Computed values

r2SCAN+rVV10 predicts that PtRh3Ni2Al6 [I4mm] has a calculated energy gap of 0.00 eV.

HISS gives Mg4AuCu2Ga [C2/m] a calculated energy gap of 0.00 eV.

DFT-r2SCAN gives a monoclinic hafnium dioxide(110) slab (10.8 Å thick film) a calculated energy gap of 4.43 eV. As measured, bulk HfO2 (P21/c) has a band gap of 5.9 eV.

DFT-HSE06 predicts that KSrBi [P63/mmc] has a calculated energy gap of 0.22 eV.

DD-r2SCANH gives NaCl-type calcium telluride a calculated energy gap of 2.73 eV. In the lab, CaTe (Fm-3m) shows an optical gap of 4.1 eV.

HISS+SOC gives a sheet of SnPtS3Se [Cm] (2 layers) a calculated energy gap of 2.40 eV.

DFT-HSE06 gives an YTaGe(100) slab [P4/nmm] (10.0 Å thick film) a calculated energy gap of 0.00 eV.

HISS predicts that the (100) surface of Cd4MnS4Se [I-4] (18.3 Å film) has a calculated energy gap of 1.99 eV.

HISS+SOC predicts that a PbB2Se4(100) slab [I422] (14.8 Å thick film) has a calculated energy gap of 1.75 eV.

SCAN predicts that a 2D form of TiNbMoS6 has a calculated energy gap of 0.00 eV.

HSE12s gives the (110) surface of RhAuCuZn [F-43m] (4.3 Å film) a calculated energy gap of 0.00 eV.

HISS predicts that a GaAl4AsSb4(11-20) slab [R3m] (4.3 Å thick film) has a calculated energy gap of 2.31 eV.

DFT-HSE06 gives Zr6C5O [C2/m] a calculated energy gap of 0.00 eV.

HSE03 predicts that the (10-10) surface of Y3Sb2S [P-3m1] (3.6 Å film) has a calculated energy gap of 0.00 eV.

r2SCAN+rVV10 gives a Sc7Co2S2(010) slab [Imm2] (6.8 Å thick film) a calculated energy gap of 0.00 eV.

DFT (LDA) predicts that a TiNb3C2P2(11-20) slab [P3m1] (8.1 Å thick film) has a calculated energy gap of 0.00 eV.

r2SCAN+SOC gives the (110) surface of Pt4PdCu4 [I4/mmm] (11.3 Å film) a calculated energy gap of 0.00 eV.

DFT-PBEsol predicts that a BaPdGa(001) slab [P213] (10.2 Å thick film) has a calculated energy gap of 0.00 eV.

HISS gives the (010) surface of Pb3CdSnTe5 [Cm] (9.0 Å film) a calculated energy gap of 1.51 eV.

HSE12 predicts that a (11-20)-oriented surface of thallium hexafluorogermanate (Tl2GeF6) [P-3m1] (11.6 Å thick film) has a calculated energy gap of 6.26 eV.

DFT-HSE06 predicts that a Ba2SrIn2As4(010) slab [C2/m] (4.3 Å thick film) has a calculated energy gap of 0.39 eV.

DFT-HSE06 predicts that a (11-20) slab of PdAuCuSn2 (thickness ≈ 9 Å, indices referred to the ordered cell, Bi substituted for the outermost Sn) has a calculated energy gap of 0.00 eV.

DFT-HSE06 gives silver gallium telluride (AgGaTe2) [P21/c] a calculated energy gap of 1.31 eV. As measured, AgGaTe2 (chalcopyrite, I-42d) has a band gap of 1.32 eV (298 K, direct).

r2SCAN+D3(BJ)-ATM gives the (11-20) surface of Nb2GaC [R-3m] (7.8 Å film) a calculated energy gap of 0.00 eV.